Compound, Space group, Theory, Remark, Result, observed
alpha-BeH2, Ibam, DFT-HSE06, -, theoretical Eg^dir 6.72 eV, -
KAgTe, No. 63, r2SCAN+rVV10, -, theoretical Eg^dir 2.45 eV, -
Dy₂Ge₂O₇, No. 14, DFT-r2SCAN, 4f levels left out, theoretical Eg^dir 4.28 eV, -
SrZnGe₂O₆, No. 12, DFT-HSE06, -, theoretical Eg^dir 4.90 eV; ρ 5.05 g/cm³, -
Rb₂MoO₃F₂, No. 6, DFT-HSE06, -, theoretical Eg^dir 5.19 eV, -
LiAgSr₂O₄, No. 123, DFT-HSE06, -, theoretical Eg^dir 2.32 eV, -
PbTiF₆, No. 166, DFT-HSE06, -, theoretical Eg^dir 6.11 eV, -
K₃Ta₃O₆(BO₃)₂, No. 189, DFT-HSE06, -, theoretical Eg^dir 4.41 eV, band gap = 4.0 eV (tungsten bronze)
LiZnAs, No. 186, DFT-HSE06, -, theoretical Eg^dir 1.37 eV, "LiZnAs (F-43m): band gap = 1.51 eV (300 K, optical absorption edge)"
AlB₅P₆O₂₄, No. 81, r2SCAN+rVV10, -, theoretical Eg^dir 7.29 eV, -
BeNF₇, No. 36, DFT-HSE06, -, theoretical Eg^dir 5.28 eV, -
Mg₂ZnP₂, No. 10, DFT-r2SCAN, -, theoretical Eg^dir 1.35 eV, -
NaTlTe₂, No. 140, DFT-HSE06, -, theoretical Eg^dir 0.41 eV, -
Al₂TaO₄(PO₄), No. 82, r2SCAN+rVV10, -, theoretical Eg^dir 5.69 eV, -
Rb₂GeBr₆, No. 225, DFT-HSE06, -, theoretical Eg^dir 1.74 eV, -
CsSbAsF₇, No. 1, DFT-r2SCAN, -, theoretical Eg^dir 5.33 eV, -